Crystal & Space group & System & Method & Average volume per atom [Å^3/atom] & observed \\
\hline
BI$_3$ & P6$_3$/m & pressurized to 2 GPa & vdW-DF-C09 & 31.8 & BI3 (P63/m) at ambient pressure: volume 38.96 Å³/atom (diffraction) \\
Zn$_2$SnCdTe$_4$ & I$\bar{4}$ & - & r2SCANh & 34.0 & - \\